RbNdS2 (space group R-3m)
functional: GGA-PBEsol
remark: doubtful
calculated band gap: 0.41 eV

VCoSi2 (space group P4/nmm)
functional: HSE
density of states within about 0.4 eV of the Fermi level: 0.368 states/eV per atom

In$_2$CuAsS$_2$ (space group I$\bar{4}$m2)
functional: N12
formation energy: -0.31 eV per atom

Co4CuAg (space group P4/mmm), 1 + 1 superlattice
functional: SevenNet-0 (machine-learned potential)
remark: doubtful: it relaxed to a cell whose proportions differ from the given one's by over 8%
volume: 12.2 Å³ per atom

OsN$_2$ (space group Pnnm)
functional: MS-B86bl
formation energy: 0.80 eV per atom

In$_2$SeS, 2D sheet, 2L, θ = 0°, S-over-hollow registry
functional: HSE06@PBE
calculated smallest direct gap: 1.907 eV

CoIr$_2$MgC (space group P4/mmm)
functional: r²SCAN
remark: doubtful
largest spin moment on one atom: 1.617 μB

trigonal Zr$_{2}$Pd$_{4}$ZnGa (space group P$\bar{3}$m1, No. 164), superlattice period 1 + 1
functional: GGA-PBEsol
volume: 16.7 Å³ per atom

2H-CuGaO2 (space group P63/mmc)
functional: MACE-MPA-0 (machine-learned potential)
volume: 11.5 Å³ per atom
measured: CuGaO2 (R-3m): volume = 11.32 Å³/atom (diffraction)

Ti2NbMo3 (space group C2/m)
functional: PET-MAD-S 1.6 (machine-learned potential)
shear modulus (Hill average): 56.21 GPa
Young's modulus (Hill average): 149.8 GPa
highest zone-centre vibration of the computed cell: 257.6 cm⁻¹
Poisson's ratio (Hill average): 0.333
longitudinal speed of sound in a polycrystal: 5.285 km/s
transverse speed of sound in a polycrystal: 2.646 km/s

LuNi2Sb (space group P63/mmc)
functional: PET-OMat-S (machine-learned potential)
shear modulus (Hill average): 50.92 GPa
Young's modulus (Hill average): 133.3 GPa
elastic constant C11: 204.2 GPa
elastic constant C12: 107.8 GPa
elastic constant C13: 79.87 GPa
elastic constant C33: 137.3 GPa

B2 CuPd
functional: r²SCAN
volume: 13.2 Å³ per atom
measured: volume = 13.34 Å³/atom (diffraction)

NiAs-type CuSn
functional: r²SCAN
density of states within about 0.4 eV of the Fermi level: 0.308 states/eV per atom

InGaSe2, sheet, two layers, parallel, Se over Se
functional: SCAN
calculated band gap: 1.52 eV

SnCdPb$_2$Se$_2$S$_2$ (space group Pm), 1:1 superlattice
functional: MACE-MPA-0 (machine-learned potential)
shear modulus (Hill average): 17.79 GPa
Young's modulus (Hill average): 47.13 GPa
highest zone-centre vibration of the computed cell: 193.0 cm⁻¹
Poisson's ratio (Hill average): 0.325
longitudinal speed of sound in a polycrystal: 3.169 km/s
transverse speed of sound in a polycrystal: 1.614 km/s

Mn$_8$Co$_2$PtFe (space group Pm)
functional: HSE
calculated band gap: 0.00 eV

CdZnY$_6$N$_2$ (space group Pmma), 2:2 superlattice
functional: PET-OMat-S (machine-learned potential)
volume: 21.7 Å³ per atom

GaAuCu$_2$Se$_2$S$_2$ (space group P$\bar{4}$2m), 2:2 superlattice
functional: MACE-MPA-0 (machine-learned potential)
bulk modulus: 63 GPa

tetragonal BaTiO3 (space group P4mm)
functional: DD-PBE0
onset of strong absorption (10 per μm): 4.183 eV
reflectance at 589 nm: 15.62 %
refractive index at 589 nm: 2.307
extinction coefficient at 589 nm: 0.000
refractive index at 193 nm: 1.636
extinction coefficient at 193 nm: 1.155
measured: refractive index = 2.365 (at 546 nm)

CrMn (space group P4/nmm), 2:2 superlattice
functional: r²SCAN
volume: 10.9 Å³ per atom

RhTa (space group Pmma)
functional: AM05
formation energy: -0.45 eV per atom

SnAsSe$_3$, 2D sheet, 180°-twisted bilayer, Se-on-Se stacking
functional: r²SCAN+D3(BJ)
density of states within about 0.2 eV of the Fermi level: 0.483 states/eV per atom
binding energy of the two layers: 0.222 J/m²

RuMnAs$_2$P$_2$ (space group P2/m), 1:1 superlattice
functional: r²SCAN
formation energy: -0.38 eV per atom

CdHgS2 (space group R3m)
functional: DFT-LDA
remark: doubtful: it includes the strain energy of another functional's geometry
formation energy: -0.47 eV per atom